Simulation summary

tetragonal NbPr2SbO8 in I-4m2, no. 119 | HSE (remark: 4f levels left out) | calculated least direct gap 5.10 eV
monoclinic Cd2Si2As3P in C2, no. 5 | HSE | calculated least direct gap 1.72 eV
Ni2HTeO6 in P1 | HSE | calculated least direct gap 2.30 eV
Na2ZnRhO4 in P2/c | HSE | calculated least direct gap 1.71 eV | calculated band gap with spin-orbit coupling 1.69 eV | density 5.36 g/cm³ | energy above competing phases 1 meV/atom
Ba3Lu4O9 in R3 | HSE | calculated least direct gap 5.07 eV | density 8.03 g/cm³ | energy above competing phases -9 meV/atom; vs lab value: band gap 5.64 eV (powder, diffuse reflectance)
Ga5SnSb3Te in P1 | HSE | calculated least direct gap 0.76 eV | calculated band gap with spin-orbit coupling 0.54 eV
monoclinic Ca2Si5N8 in Cc, no. 9 | HSE | calculated least direct gap 4.89 eV
orthorhombic Co8O16TeAs2 in Cmce, no. 64 | r2SCAN+U | calculated least direct gap 1.72 eV | calculated band gap with spin-orbit coupling 1.72 eV
rhombohedral ZnCaTeS in R3m, no. 160 | HSE | calculated least direct gap 2.64 eV | calculated band gap with spin-orbit coupling 2.34 eV
monoclinic Ba3Sb2S7 in C2/c, no. 15 | HSE | calculated least direct gap 2.84 eV | calculated band gap with spin-orbit coupling 2.76 eV
cubic SnIn4S4 in Pa-3, no. 205 | HSE | calculated least direct gap 2.08 eV | calculated band gap with spin-orbit coupling 2.01 eV | density 4.71 g/cm³ | energy above competing phases -26 meV/atom; vs lab value: SnIn4S4 (cubic): density 4.981 g/cm³ (calculated from X-ray cell)
thortveitite-type Sc2Ge2O7 in C2/m, no. 12 | HSE | calculated least direct gap 6.40 eV